orthorhombic InSnAgSe3 (110) surface (Cmcm, #63), 11.3 Å thick layer
functional: r2SCAN
ionization energy: 5.57 eV

Pd2PtCo3, film, in (100) orientation,, ~11 Å thick, indexed on the ordered crystal's axes
functional: HISS
density of states within about 0.2 eV of the Fermi level: 0.316 states/eV per atom
spin polarisation near the Fermi level: -25.23 %
largest spin moment on one atom: 2.496 μB

orthorhombic PtNa2Te2 (Cmc2_1, #36)
functional: r2SCAN
lattice constant a: 3.940 Å
lattice constant b: 11.50 Å
lattice constant c: 12.13 Å

orthorhombic ordered Sn0.5GeSi1.5N4 (Imm2, #44)
functional: r2SCAN
lattice constant a: 5.730 Å
lattice constant b: 5.773 Å
lattice constant c: 8.137 Å

Pb5Se4Te (I4/mmm), (110) surface, 12.4 Å film
functional: HISS
electron affinity: 3.32 eV

tetragonal ordered W0.2Mo0.8Rh (P4/mmm, #123)
functional: PET-OMAD-S (machine-learned potential)
bulk modulus: 265 GPa

FePd5Au2 (I4/mmm), Cr substituting for Fe, 1 in 4
functional: PBEsol
substitution energy: -0.03 eV

orthorhombic AlGa2Sr (Pnma, #62)
functional: PBEsol
density of states within about 0.4 eV of the Fermi level: 0.330 states/eV per atom
shear modulus (Hill average): 39.40 GPa
Young's modulus (Hill average): 95.41 GPa
Poisson's ratio (Hill average): 0.211
longitudinal speed of sound in a polycrystal: 4.768 km/s
transverse speed of sound in a polycrystal: 2.886 km/s

monoclinic ordered SiSe0.75S0.25 (C2, #5)
functional: LDA
remark: doubtful: it relaxed to a cell whose proportions differ from the given one's by over 8%
energy of formation: -0.25 eV/atom

rhombohedral ZnCd5S3Se3 (R3, #146), substitutional Sb impurity at the Se site (Sb_Se) (site 3 of 3), 1 out of 12
functional: DD-r2SCANH
net spin moment of the cell: 1 μB
largest spin moment on one atom: 0.399 μB

hexagonal GaV4MgC2 (11-20) surface (P-6m2, #187), 7.3 Å thick layer
functional: PET-OMAD-S (machine-learned potential)
surface energy: 2.68 J/m2

trigonal ordered In0.125Ga0.75Al0.125N (P3m1, #156), neutral N vacancy (V_N) (site 7 of 8), supercell size: 48 atoms
functional: r2SCAN
mean outward shift of the defect site's first shell of neighbours: -0.042 Å
largest shift of a host atom: 0.088 Å

trirutile VTa2O6, substitutional Au impurity at the Ta site (Au_Ta), 1 out of 8
functional: PBEsol
remark: not the ground state
calculated gap between filled and empty levels: 0.000 eV

orthorhombic UBaSi2O8 (Cmcm, #63), neutral O vacancy (V_O) (site 2 of 5), supercell size: 24 atoms
functional: PBEsol
remark: doubtful: differences from other cells or methods may come from unequal k-meshes, smearings or other settings
largest spin moment on one atom: 1.065 μB

triclinic Al3Ru5Ta2 (P-1, #2), neutral Al antisite on the Ta site (Al_Ta), 30-atom simulation cell, with respect to the elemental phases
functional: r2SCAN+SOC
remark: doubtful: it includes the strain energy of another functional's geometry
defect formation energy: 0.14 eV

Zr2Si (I4/mcm), Ni substituting for Si, 1 in 8
functional: r2SCAN
lattice constant a: 6.603 Å
lattice constant c: 5.315 Å
mean distance from the doped site to its 10 nearest neighbours: 2.770 Å
change in volume per atom: -0.462 %

Ga6P5As (P31m)
functional: GLLB-SC
hole mass (harmonic mean over directions): 0.272 m_e

tetragonal InCu (100) surface (I4/m, #87), 4.7 Å thick layer
functional: r2SCAN+SOC
density of states within about 0.2 eV of the Fermi level: 0.407 states/eV per atom

L12-ordered PtFe3, substitutional Ge impurity at the Fe site (Ge_Fe), 1 out of 24
functional: r2SCAN
remark: doubtful: the cells may differ in a second way, such as a distortion that only some of them made, so their differences needn't come from the stated change
change in volume per atom: 0.255 %

tetragonal NiTiHf2 (110) surface (P4/mmm, #123), 6.6 Å thick layer
functional: r2SCAN+rVV10
density of states within about 0.2 eV of the Fermi level: 1.281 states/eV per atom

rhombohedral ZnCu6 (10-11) surface (R-3, #148), 4.2 Å thick layer
functional: vdW-DF3-opt2
work function: 4.59 eV

rhombohedral MoTa4S3Se7 (R3m, #160), neutral S vacancy (V_S) (site 3 of 3), 45-atom simulation cell, with respect to the elemental phases
functional: rev-vdW-DF2
remark: doubtful: it includes the strain energy of another functional's geometry
defect formation energy: 3.53 eV

MgLa2VO6 (R-3), (11-20) surface, 11.1 Å film
functional: HSE06
mean distance to the nearest neighbour: 1.985 Å
distance between the film's outermost nuclei: 10.37 Å
shortest distance between two atoms: 1.720 Å

tetragonal AgAu2Mn (100) surface (I-4m2, #119), 8.0 Å thick layer
functional: r2SCAN
surface energy: 1.20 J/m2

monoclinic Mo2TaSi6 (100) surface (C2/m, #12), 5.9 Å thick layer
functional: r2SCAN
calculated band gap: 0.00 eV

γ-Nb4N3, substitutional F impurity at the N site (F_N) (site 1 of 2), 1 out of 15
functional: r2SCAN+SOC
remark: doubtful: it includes the strain energy of another functional's geometry
substitution energy: 0.61 eV

tetragonal TaO2 (110) surface (I4_1/a, #88), 10.2 Å thick layer
functional: r2SCAN
calculated band gap: 0.00 eV
measured: TaO2 (P42/mnm): band gap 0.3 eV (film, spectroscopic ellipsometry)

tetragonal CoZr2 (I4/mcm, #140)
functional: r2SCAN
density of states within about 0.4 eV of the Fermi level: 1.030 states/eV per atom

KO (Cmce), (110) surface, 7.2 Å film
functional: PBEsol+D3(BJ)
calculated smallest direct gap: 1.295 eV

orthorhombic InPt6Mg5 (Immm, #71)
functional: r2SCAN+rVV10
remark: doubtful: it includes the strain energy of another functional's geometry
energy of formation: -0.86 eV/atom

Ir3Ga2Al (P4/mmm), (110) surface, 8.5 Å film
functional: r2SCAN
mean distance to the nearest neighbour: 2.552 Å
distance between the film's outermost nuclei: 6.863 Å
shortest distance between two atoms: 2.502 Å

monoclinic HfS3 (P2_1/m, #11), substitutional C impurity at the S site (C_S) (site 2 of 3), 1 out of 24
functional: rVV10
substitution energy: 3.94 eV